Pb9Sb8S21 (C2/c): calculated and measured properties

Density. Experiment gives 6.12 g/cm³ (semseyite, monoclinic, X-ray density). Calculations give 5.634 g/cm³ with HSE.

Band gap. Experiment gives 1.5 eV (powder, diffuse reflectance absorption edge). Calculations give 1.83 eV with r²SCAN, 1.23 eV with SG4, 1.47 eV with DFT-LDA, 2.23 eV with DD-RSH-CAM, 1.25 eV with GGA-PBEsol and 2.25 eV with HSE.

Volume. In the lab it is 25.10 Å³/atom (diffraction). Calculations give 27.54 Å³/atom with PET-OMat-S (machine-learned potential), 24.86 Å³/atom with GGA-PBEsol, 26.91 Å³/atom with r²SCAN, 24.35 Å³/atom with SG4 and 27.24 Å³/atom with HSE.